| compound | space group | case | method | volume [Å³/atom] | measured |
|---|---|---|---|---|---|
| KLaIrO4 | I4mm | - | SevenNet-l3i5 (machine-learned potential) | 14.3 | - |
| ordered Si0.5Ge0.5 | Pmma | +1.2% biaxial strain in the (100) plane | PBEsol | 21.8 | - |
| potassium hexaiodorhenate | Fm-3m | - | PBE | 42.3 | K2ReI6 (Pc): volume = 38.75 Å³/atom (295 K, diffraction) |
| ScSi2TaO8 | I-4m2 | +2% uniaxial strain along [001] | PBE | 10.8 | - |